Simulation summary

Crystal, Space group, Case, lab value, Method, Remark, Result
ZnAl5, P-1, -, -, MACE-MPA-0 (machine-learned potential), doubtful; without LO-TO splitting, ω_max(Γ) 262 1/cm
Pd2Si, P4/nmm, -, Pd2Si (P-62m): formation enthalpy = -240.2 kJ/mol, MACE-MPA-0 (machine-learned potential), -, formation energy per atom -0.62 eV atom⁻¹
V2Mo, P-3m1, -, -, HISS+SOC, -, density of states within about 0.2 eV of the Fermi energy 0.662 states/eV per atom; average electron speed at the Fermi level 4.707 10⁵ m/s
RuPtO4, Cmmm, -2.4% (001) biaxial strain, -, AM05, -, density of states within about 0.2 eV of the Fermi energy 0.627 states/eV per atom; energy difference ΔE with respect to the unstrained lattice 16.23 meV/atom; direction-averaged in-plane stress σ_ip (positive for tension) -10.21 GPa
1T-PtS2, -, +3.38% [1-100]/[0001] shear strain, "PtS2 (P-3m1): highest zone-centre phonon = 343 cm⁻¹ (film, Raman)", MACE-MPA-0+D3(BJ) (machine-learned potential), without LO-TO splitting, ω_max(Γ) 327 1/cm
Nb2Mo, Cmcm, -, -, GGA-PBEsol, -, lowest optical-branch frequency at the BZ center (negative for an imaginary mode) 133.9 1/cm
CoAuBi3, P21/m, +2% (001) biaxial strain, -, optB88-vdW, -, density of states within about 0.2 eV of the Fermi energy 0.621 states/eV per atom
TaAlRu3, Cmcm, -, -, SevenNet-0 (machine-learned potential), -, average volume per atom 14.7 A^3/atom
TaRh2, Cmmm, +0.8% (001) biaxial strain, -, r2SCAN meta-GGA, without LO-TO splitting, ω_max(Γ) 234 1/cm
GaB4As2P2Sb, P1, -, -, DFT-LDA, -, hole effective mass (harmonic mean over directions) 0.255 m₀
K3AuS2, R-3c, -, -, DFT-LDA, -, frequency of the highest optical mode at Γ in the computed cell 354.8 1/cm
Ca2PdPtGa4Sn2, Amm2, -, -, PET-OMat-S (machine-learned potential), -, average volume per atom 21.9 A^3/atom
MnRh2Al3, P4/mmm, -, -, SevenNet-0 (machine-learned potential), without LO-TO splitting, ω_max(Γ) 363 1/cm
TaMnIrAl, F-43m, -0.75% [111] uniaxial strain, -, DFT-LDA, -, lowest optical-branch frequency at the BZ center (negative for an imaginary mode) 174.0 1/cm
ordered Nb0.5Ta0.5Mo2, Cmmm, +3% [100]/[001] shear strain, -, r2SCAN meta-GGA, -, lowest optical-branch frequency at the BZ center (negative for an imaginary mode) 159.4 1/cm
HfNb3C4, Pm-3m, -, -, r2SCAN+SOC, -, density of states within about 0.2 eV of the Fermi energy 0.307 states/eV per atom
Cs2CaZn2Se3S, Cm, -, -, GGA-PBEsol, -, lowest optical-branch frequency at the BZ center (negative for an imaginary mode) 46.88 1/cm; direction-averaged optical dielectric constant 5.206; n_∞ (orientational average) 2.282
NiCu2Al, P4/mmm, -, -, GGA-PBEsol, without LO-TO splitting, ω_max(Γ) 320 1/cm
MoPt2Ni, P4/mmm, -, -, HSE12s, -, magnetic moment 1.03 Bohr magnetons per atom
B3PAsSb, P3m1, +0.8% [0001] uniaxial strain, -, sX-LDA, -, calculated band gap 0.72 eV
TiCoCu, Cmcm, -, -, SevenNet-l3i5 (machine-learned potential), -, average volume per atom 12.7 A^3/atom
Cd3Zn2SeTe4, I-4m2, -, -, DFT-LDA, -, average volume per atom 29.0 A^3/atom
Pb2HgSnSe4, P2/m, -, -, HSE06 hybrid DFT, -, formation energy per atom -0.41 eV atom⁻¹
CdBiSbTe, R3m, -, -, HSE06 hybrid DFT, -, calculated band gap 0.47 eV